[mBJ] MoTe2 (molybdenum(IV) telluride) (No. 157): calculated TB-mBJ bandgap = 0.41 eV; vs experimental value: MoTe2 (phase not stated): band gap = 1.0 eV (bulk)
[mBJ] B1 lanthanum monoantimonide: calculated TB-mBJ bandgap = 0.14 eV; vs experimental value: band gap = 0 eV (NaCl type, a metal, no gap)
[mBJ] GeAsTe (No. 160): calculated TB-mBJ bandgap = 0.00 eV
[mBJ] V2NaKN4 (No. 51): calculated TB-mBJ bandgap = 0.65 eV
[mBJ] Na2C2 (disodium acetylide) (No. 12): calculated TB-mBJ bandgap = 5.63 eV
[mBJ] HfGeTe4 (No. 36): calculated TB-mBJ bandgap = 0.60 eV; vs experimental value: optical gap = 0.6 eV (assuming an indirect gap, at room temperature, from a Tauc plot of absorption)
[mBJ] chalcopyrite copper indium disulfide (No. 122): calculated TB-mBJ bandgap = 0.73 eV; vs experimental value: band gap = 1.5 eV (chalcopyrite, 298 K)
[mBJ] Mg3Na2C6Cl8 (No. 164): calculated TB-mBJ bandgap = 0.12 eV